DFT results

Calculations on Sc4O3 (I4/mmm) (no spin) with r²SCAN yield a volume of 12.8 Å³/atom. Calculations on Zn₅Se₃Cl₄ (C2/m) with HSE yield a volume of 26.4 Å³/atom. With r²SCAN, we obtain for MgSc3CO3 (Pm-3m) a volume of 11.1 Å³/atom. With HSE, we obtain for InGa3N4 (Cm) a volume of 12.3 Å³/atom. Calculations on YCl2 (P63/mmc) with GGA-PBEsol yield a volume of 26.3 Å³/atom. With revTPSS, we obtain for Ag₂ZnSiTe₄ (I-42m) a volume of 29.6 Å³/atom. Calculations on Zr₈Re (C2/m) with r²SCAN yield a volume of 22.1 Å³/atom. Calculations on Sc₂SCl₂ (P-3m1) with r²SCAN yield a volume of 21.5 Å³/atom. Calculations on RbAuS (Cmcm) with r²SCAN yield a volume of 30.5 Å³/atom. Experimentally, it has a volume of 29.63 Å³/atom (diffraction). Calculations on CaSn₄Te₅ (P4/mmm) with r2SCAN+rVV10 yield a volume of 31.9 Å³/atom. Calculations on RbZnCl3 (Pnma) with r2SCAN+rVV10 yield a volume of 24.5 Å³/atom. With r2SCAN+rVV10, we obtain for Cs3NaZr2Te3I6 (P63/mmc) a volume of 41.3 Å³/atom. With rev-vdW-DF2, we obtain for W₂Si₂AsP₅ (P3m1) a volume of 18.4 Å³/atom. Calculations on Cs₂ZnTiO₄ (I-4) with r²SCAN yield a volume of 18.8 Å³/atom. Calculations on ordered W₀.₅Mo₀.₅O₃ (R3) with r²SCAN yield a volume of 13.5 Å³/atom. With GGA-PBEsol, we obtain for La8BiP6S (Fm-3m) a volume of 27.4 Å³/atom.